Simulation summary

Crystal	Space group	Case	measured	Functional	Remark	Result
Al<sub>2</sub>CoRh	P4/mmm, No. 123	-1.5% strain applied along the [100] axis	-	MACE-MPA-0 (machine-learned potential)	-	lowest optical phonon at the zone centre (negative if imaginary) 171.1 cm⁻¹
KF (potassium fluoride)	Fm-3m, No. 225	-	highest zone-centre phonon = 185.8 cm⁻¹	DFT (PBEsol)	without LO-TO splitting	highest zone-center phonon 183 cm-1
Cu<sub>3</sub>Rh	R-3m, No. 166	-	-	DFT (PBE)	-	volume 12.6 Å³/atom
ZnTl<sub>2</sub>I<sub>4</sub>	P2<sub>1</sub>, No. 4	-	a = 7.661, b = 7.971 Å (diffraction, on the paper's own axes)	DFT (PBE)	-	density 5.397 g/cm³; mean distance to the nearest neighbour 2.890 Å; lattice constant a 7.981 Å; lattice constant b 8.315 Å; lattice constant c 9.551 Å; β of the conventional cell 107.6 °
Pd<sub>5</sub>NiGe<sub>2</sub>Si	Pm, No. 6	-	-	DFT (PBE)	-	mean distance from the Ni site to its 13 nearest neighbours 2.837 Å
CaHBr	P4/nmm	+2% biaxial strain in the (001) plane	-	PBE+D3(BJ)	-	lowest optical phonon at the zone centre (negative if imaginary) 91.07 cm⁻¹
ordered ZrSnS<sub>0.5</sub>Se<sub>3.5</sub>	-	two-dimensional crystal, uniaxial strain of +2.4% in the sheet plane, transverse to the shortest primitive vector, no Poisson relaxation	-	DFT (PBEsol)	-	mean distance to the nearest neighbour 2.642 Å; height between the outermost atoms 3.205 Å; shortest distance from S to its first shell of neighbours 2.537 Å; longest distance from S to its first shell of neighbours 2.598 Å
Ba3Ga3Si2VO14	P321	-	-	LAK	doubtful: it includes the strain energy of another functional's geometry	formation energy -2.86 eV/atom
CoNiCu	P3m1	-	-	DFT (PBE)	-	density of states within about 0.2 eV of the Fermi level 1.037 states/eV per atom; mean Fermi velocity 3.092 10⁵ m/s; spin polarisation near the Fermi level -66.71 %; largest spin moment on one atom 1.617 μB
orthorhombic germanium monosulfide	-	-	band gap = 1.6 eV	GLLB-SC	-	calculated band gap 1.88 eV
Y<sub>2</sub>GaAs<sub>3</sub>	Cmcm, No. 63	at 6 GPa	-	DFT (PBE)	-	volume 25.6 Å³/atom
InGa5N6	Cm	+1.5% biaxial strain in the (001) plane	-	GFN1-xTB (tight binding)	-	energy relative to the unstrained cell 3.043 meV/atom; mean in-plane stress, positive in tension 2.324 GPa